compound	symmetry	case	method	result	experiment
intermetallic AgPt	P$\bar{3}$m1	-	PBEsol	second-order elastic constant C$_{44}$ 36.81 GPa; ν$_{VRH}$ 0.355; polycrystalline longitudinal elastic wave velocity v$_l$ 4.144 km s⁻¹; transverse wave speed c$_T$ in a polycrystalline solid 1.966 km s⁻¹; Debye temperature Θ$_D$ from the average sound velocity 263.3 K	-
HfTa$_2$C$_3$ (hafnium tantalum carbide)	P$\bar{3}$m1	-	PET-OMat-S (machine-learned potential)	second-order elastic constant C$_{44}$ 219.0 GPa; ν$_{VRH}$ 0.225; polycrystalline longitudinal elastic wave velocity v$_l$ 6.232 km s⁻¹; transverse wave speed c$_T$ in a polycrystalline solid 3.713 km s⁻¹; Debye temperature Θ$_D$ from the average sound velocity 540.4 K	-
AlB2N2P	P3m1	-3% biaxial strain in the (0001) plane	PBEsol	second-order elastic constant C$_{44}$ 42.39 GPa; total energy per atom referenced to zero strain 24.72 meV per atom; mean in-plane stress σ$_∥$ (positive = tensile) -12.85 GPa; ν$_{VRH}$ 0.338; polycrystalline longitudinal elastic wave velocity v$_l$ 10.04 km s⁻¹; transverse wave speed c$_T$ in a polycrystalline solid 4.969 km s⁻¹	-
L12 ScAl$_3$	-	external pressure of 10 GPa	PBEsol	second-order elastic constant C$_{44}$ 104.1 GPa; ν$_{VRH}$ 0.203; polycrystalline longitudinal elastic wave velocity v$_l$ 8.748 km s⁻¹; transverse wave speed c$_T$ in a polycrystalline solid 5.343 km s⁻¹; Debye temperature Θ$_D$ from the average sound velocity 705.7 K	ScAl3 (L1_2, Pm-3m) at ambient pressure: Poisson's ratio 0.22 (298 K)
RbInTe$_2$ (rubidium indium telluride)	I4/mcm	-	PET-OMAD-S (machine-learned potential)	second-order elastic constant C$_{44}$ 9.48 GPa; ν$_{VRH}$ 0.233; polycrystalline longitudinal elastic wave velocity v$_l$ 2.213 km s⁻¹; transverse wave speed c$_T$ in a polycrystalline solid 1.306 km s⁻¹; Debye temperature Θ$_D$ from the average sound velocity 131.4 K	-
LaAgPb2	P4/nmm	-	PET-OMAD-S (machine-learned potential)	second-order elastic constant C$_{44}$ 17.17 GPa; ν$_{VRH}$ 0.329; polycrystalline longitudinal elastic wave velocity v$_l$ 2.752 km s⁻¹; transverse wave speed c$_T$ in a polycrystalline solid 1.388 km s⁻¹; Debye temperature Θ$_D$ from the average sound velocity 155.0 K	-
CdZnSe$_2$ (cadmium zinc selenide)	R3m	-	PET-OMAD-S (machine-learned potential)	second-order elastic constant C$_{44}$ 18.29 GPa; ν$_{VRH}$ 0.333; polycrystalline longitudinal elastic wave velocity v$_l$ 3.872 km s⁻¹; transverse wave speed c$_T$ in a polycrystalline solid 1.939 km s⁻¹; Debye temperature Θ$_D$ from the average sound velocity 220.9 K	-
intermetallic TiNi$_2$Ga	Fm$\bar{3}$m	constrained to the TiNi$_2$Sn lattice	LDA	second-order elastic constant C$_{44}$ 39.39 GPa; largest on-site spin moment 0.000 μB; ν$_{VRH}$ 0.388; polycrystalline longitudinal elastic wave velocity v$_l$ 4.636 km s⁻¹; transverse wave speed c$_T$ in a polycrystalline solid 1.983 km s⁻¹; Debye temperature Θ$_D$ from the average sound velocity 281.6 K	-
InAlNSb	R3m	-	MACE-MPA-0 (machine-learned potential)	second-order elastic constant C$_{44}$ 28.43 GPa; ν$_{VRH}$ 0.352; polycrystalline longitudinal elastic wave velocity v$_l$ 4.131 km s⁻¹; transverse wave speed c$_T$ in a polycrystalline solid 1.972 km s⁻¹; Debye temperature Θ$_D$ from the average sound velocity 235.5 K	-
Ba-I	-	-	PBE	second-order elastic constant C$_{44}$ 10.42 GPa; ν$_{VRH}$ 0.233; polycrystalline longitudinal elastic wave velocity v$_l$ 2.133 km s⁻¹; transverse wave speed c$_T$ in a polycrystalline solid 1.259 km s⁻¹; Debye temperature Θ$_D$ from the average sound velocity 104.3 K	C44 9.5 GPa (single crystal), Poisson's ratio 0.28 (bcc), longitudinal speed of sound 2.16 km/s, transverse speed of sound 1160 m/s (295 K), Debye temperature 110 K (approximate value)
wurtzite BeO	P6$_3$mc	external pressure of 12 GPa	PET-OMAD-S (machine-learned potential)	second-order elastic constant C$_{44}$ 129.1 GPa; ν$_{VRH}$ 0.253; polycrystalline longitudinal elastic wave velocity v$_l$ 12.12 km s⁻¹; transverse wave speed c$_T$ in a polycrystalline solid 6.965 km s⁻¹; Debye temperature Θ$_D$ from the average sound velocity 1232 K	BeO (P63mc) at ambient pressure: Poisson's ratio 0.26 (ceramic), Debye temperature 1180 K (calorimetric); BeO (bromellite, P63mc) at ambient pressure: C44 153 GPa; BeO (wurtzite, P63mc) at ambient pressure: longitudinal speed of sound 12.157 km/s (298 K, Hill average from single-crystal constants, ultrasonic pulse), transverse speed of sound 7.279 km/s (298 K, Hill average from single-crystal constants, ultrasonic pulse)
intermetallic TiCu$_2$Ga	Fm$\bar{3}$m	-	PBEsol	second-order elastic constant C$_{44}$ 100.6 GPa; ν$_{VRH}$ 0.349	-
HfVB$_2$ (hafnium vanadium boride)	P4/mmm	-	SevenNet-0 (machine-learned potential)	second-order elastic constant C$_{44}$ 51.00 GPa; ν$_{VRH}$ 0.299; polycrystalline longitudinal elastic wave velocity v$_l$ 6.290 km s⁻¹; transverse wave speed c$_T$ in a polycrystalline solid 3.367 km s⁻¹; Debye temperature Θ$_D$ from the average sound velocity 485.1 K	-
rutile SnO$_2$	-	-	PET-OMAD-S (machine-learned potential)	second-order elastic constant C$_{44}$ 87.45 GPa; ν$_{VRH}$ 0.348	C44 103 GPa (single crystal, ultrasonic pulse superposition), Poisson's ratio 0.291 (polycrystal, 293 K)
TiCoBi	F-43m	-	LDA	second-order elastic constant C$_{44}$ 45.95 GPa; ν$_{VRH}$ 0.323; polycrystalline longitudinal elastic wave velocity v$_l$ 4.720 km s⁻¹; transverse wave speed c$_T$ in a polycrystalline solid 2.413 km s⁻¹; Debye temperature Θ$_D$ from the average sound velocity 312.0 K	-
L12 Ag3Au	Pm-3m	-	PBEsol	second-order elastic constant C$_{44}$ 53.10 GPa; ν$_{VRH}$ 0.377; polycrystalline longitudinal elastic wave velocity v$_l$ 3.728 km s⁻¹; transverse wave speed c$_T$ in a polycrystalline solid 1.659 km s⁻¹; Debye temperature Θ$_D$ from the average sound velocity 218.2 K	-
Be	P6$_3$/mmc	external pressure of 1.5 GPa	PET-OMAD-S (machine-learned potential)	second-order elastic constant C$_{44}$ 152.8 GPa; ν$_{VRH}$ 0.100; polycrystalline longitudinal elastic wave velocity v$_l$ 12.67 km s⁻¹; transverse wave speed c$_T$ in a polycrystalline solid 8.448 km s⁻¹; Debye temperature Θ$_D$ from the average sound velocity 1391 K	Be (P63/mmc) at ambient pressure: longitudinal speed of sound 12890 m/s (293 K), transverse speed of sound 8880 m/s (293 K), Debye temperature 1000 K (calorimetric, specific heat); Be (hcp, P63/mmc) at ambient pressure: C44 162.5 GPa (single crystal); Be (hexagonal, P63/mmc) at ambient pressure: Poisson's ratio 0.05
CdZnSSe	P3m1	constrained to the HgZnSSe lattice	PET-OMAD-S (machine-learned potential)	second-order elastic constant C$_{44}$ 19.22 GPa; ν$_{VRH}$ 0.331; polycrystalline longitudinal elastic wave velocity v$_l$ 4.109 km s⁻¹; transverse wave speed c$_T$ in a polycrystalline solid 2.065 km s⁻¹; Debye temperature Θ$_D$ from the average sound velocity 240.1 K	-
InBP$_2$	P$\bar{4}$m2	-	LDA	second-order elastic constant C$_{44}$ 72.65 GPa; ν$_{VRH}$ 0.271; empirically estimated Vickers hardness 8.715 GPa; polycrystalline longitudinal elastic wave velocity v$_l$ 6.350 km s⁻¹; transverse wave speed c$_T$ in a polycrystalline solid 3.559 km s⁻¹; Debye temperature Θ$_D$ from the average sound velocity 457.8 K	-
LiAg$_2$Si (lithium silver silicide)	Fm$\bar{3}$m	-	PBEsol	second-order elastic constant C$_{44}$ 67.10 GPa; ν$_{VRH}$ 0.319; polycrystalline longitudinal elastic wave velocity v$_l$ 4.535 km s⁻¹; transverse wave speed c$_T$ in a polycrystalline solid 2.340 km s⁻¹; Debye temperature Θ$_D$ from the average sound velocity 318.5 K	-
rock-salt YS	Fm$\bar{3}$m	-	PBE	second-order elastic constant C$_{44}$ 23.58 GPa; ν$_{VRH}$ 0.296; polycrystalline longitudinal elastic wave velocity v$_l$ 5.695 km s⁻¹; transverse wave speed c$_T$ in a polycrystalline solid 3.063 km s⁻¹; Debye temperature Θ$_D$ from the average sound velocity 368.5 K	C44 30 GPa, Poisson's ratio 0.284 (single crystal, isotropic average of ultrasonic single-crystal elastic constants), longitudinal speed of sound 5.794 km/s (single crystal, isotropic average of ultrasonic single-crystal elastic constants), transverse speed of sound 3.181 km/s (single crystal, isotropic average of ultrasonic single-crystal elastic constants), Debye temperature 358 K (single crystal, calorimetric, low-temperature specific heat)
LiNO3	R-3c, No. 167	-	PET-OMAD-S (machine-learned potential)	second-order elastic constant C$_{44}$ 21.97 GPa; ν$_{VRH}$ 0.205; polycrystalline longitudinal elastic wave velocity v$_l$ 5.939 km s⁻¹; transverse wave speed c$_T$ in a polycrystalline solid 3.618 km s⁻¹; Debye temperature Θ$_D$ from the average sound velocity 562.5 K	-
anti-CdCl2-type Cs$_2$O	-	external pressure of 3 GPa	PET-OMAD-S (machine-learned potential)	second-order elastic constant C$_{44}$ 22.70 GPa; ν$_{VRH}$ 0.236; polycrystalline longitudinal elastic wave velocity v$_l$ 2.975 km s⁻¹; transverse wave speed c$_T$ in a polycrystalline solid 1.750 km s⁻¹; Debye temperature Θ$_D$ from the average sound velocity 191.5 K	-
AuCuGe2	P-3m1	-	PET-MAD-S 1.6 (machine-learned potential)	second-order elastic constant C$_{44}$ 31.92 GPa; ν$_{VRH}$ 0.362; polycrystalline longitudinal elastic wave velocity v$_l$ 3.858 km s⁻¹; transverse wave speed c$_T$ in a polycrystalline solid 1.796 km s⁻¹; Debye temperature Θ$_D$ from the average sound velocity 232.7 K	-